PBEsol gives In6WO12 (R-3) (under biaxial strain of +1.5% in the (0001) plane) (remark: without LO-TO splitting) an ω_max(Γ) of 797 cm-1. PET-MAD-S 1.6 (machine-learned potential) predicts that Sr2AgO2Br (R-3m) (remark: without LO-TO splitting) has an ω_max(Γ) of 537 cm-1. SevenNet-l3i5 (machine-learned potential) predicts that CdInNO (Pmc21) (remark: without LO-TO splitting) has an ω_max(Γ) of 562 cm-1. PET-OMAD-S (machine-learned potential) predicts that BaAg2SiSe4 (I-42m) (+0.5% biaxial strain in the (001) plane) (remark: without LO-TO splitting) has an ω_max(Γ) of 398 cm-1. HSE06 predicts that PdWP2 (P63/mmc) (remark: without LO-TO splitting) has an ω_max(Γ) of 413 cm-1. Experimentally, GaN (F-43m) has a highest zone-centre phonon of 552 cm⁻¹. r2SCAN gives zinc-blende GaN (F-43m) (remark: without LO-TO splitting) an ω_max(Γ) of 546 cm-1. PBEsol gives Hg2Zn4TeSSe4 (C2) (+2.4% shear, axes [100] and [010]) (remark: without LO-TO splitting) an ω_max(Γ) of 291 cm-1. PBEsol gives Ta2V3Cu (R-3m) (remark: without LO-TO splitting) an ω_max(Γ) of 357 cm-1. r2SCAN+rVV10 predicts that SnHgSe2 (P63mc) (remark: without LO-TO splitting) has an ω_max(Γ) of 210 cm-1. HSE06+D3(BJ) gives 1T-SiTe2 (uniaxial strain ∥ [11-20]: +2%, transverse dimensions constant) (remark: without LO-TO splitting) an ω_max(Γ) of 364 cm-1. rVV10 gives Sn3S5Se (P31m) (under biaxial strain of -1.5% in the (0001) plane) (remark: without LO-TO splitting) an ω_max(Γ) of 314 cm-1. MACE-MPA-0 (machine-learned potential) gives HfSn3Zr4P2 (Fmmm) (remark: without LO-TO splitting) an ω_max(Γ) of 462 cm-1. PET-OMat-S (machine-learned potential) gives BaPdTe (F-43m) (remark: without LO-TO splitting) an ω_max(Γ) of 116 cm-1. PBEsol predicts that Cu2In2Te3S (C2) (remark: without LO-TO splitting) has an ω_max(Γ) of 293 cm-1. r2SCAN+rVV10 predicts that ZrMoSe2Te2 (P2/m) (remark: without LO-TO splitting) has an ω_max(Γ) of 253 cm-1. r2SCAN predicts that ordered Mg0.4Cd0.6Te (I-4m2) (remark: without LO-TO splitting) has an ω_max(Γ) of 279 cm-1. HSE06 predicts that Cd4SSe3 (Pmn21) (at 3 GPa) (remark: without LO-TO splitting) has an ω_max(Γ) of 287 cm-1. r2SCAN predicts that La2InGe (P4/mmm) (remark: without LO-TO splitting) has an ω_max(Γ) of 144 cm-1. MACE-MPA-0 (machine-learned potential) predicts that MgCdZnO3 (P3m1) (remark: without LO-TO splitting) has an ω_max(Γ) of 563 cm-1. LDA predicts that LiInTe2 (P-3m1) (+0.75% uniaxial strain along [11-20]) (remark: without LO-TO splitting) has an ω_max(Γ) of 258 cm-1. HSE06 predicts that Ti3AuN (Pm-3m) (under biaxial strain of +2% in the (001) plane) (remark: without LO-TO splitting) has an ω_max(Γ) of 705 cm-1. PET-OMat-S (machine-learned potential) gives Nb3CrMo4 (P4/mmm) (at the lattice parameters of Nb3TiMo4) (remark: without LO-TO splitting) an ω_max(Γ) of 277 cm-1. HSE06 gives BeHg3S2Se2 (Fmm2) (ε_biax = +2% in the (001) plane, all other strains zero) (remark: without LO-TO splitting) an ω_max(Γ) of 494 cm-1. PBEsol gives TiAu4 (I4/m) (remark: without LO-TO splitting) an ω_max(Γ) of 208 cm-1. EAM (force field) predicts that TiNi2 (Fd-3m) (uniaxial strain ∥ [001]: +1.6%, transverse dimensions constant) (remark: without LO-TO splitting) has an ω_max(Γ) of 393 cm-1. PET-MAD-S 1.6 (machine-learned potential) predicts that chalcopyrite CdSiAs2 (I-42d) (+2% biaxial strain in the (100) plane) (remark: without LO-TO splitting) has an ω_max(Γ) of 373 cm-1. r2SCAN gives MgBeZn2S4 (P3m1) (remark: without LO-TO splitting) an ω_max(Γ) of 588 cm-1. PBEsol predicts that MgZnSSe (P-4m2) (under biaxial strain of +2% in the (001) plane) (remark: without LO-TO splitting) has an ω_max(Γ) of 364 cm-1. PBEsol gives Pt4Pd3Al (I4/mmm) (remark: without LO-TO splitting) an ω_max(Γ) of 260 cm-1. SevenNet-0 (machine-learned potential) gives In3Ga2P4As (Imm2) (under biaxial strain of -1% in the (001) plane) (remark: without LO-TO splitting) an ω_max(Γ) of 326 cm-1. As measured, In3P2Sb (alloy, F-43m) has a highest zone-centre phonon of 295 cm⁻¹ (film, room-temperature Raman scattering). PET-OMAD-S (machine-learned potential) gives In3P2Sb (I-4m2) (remark: without LO-TO splitting) an ω_max(Γ) of 298 cm-1. PBEsol gives Sc4CuPd3 (P4/mmm) (remark: without LO-TO splitting) an ω_max(Γ) of 266 cm-1.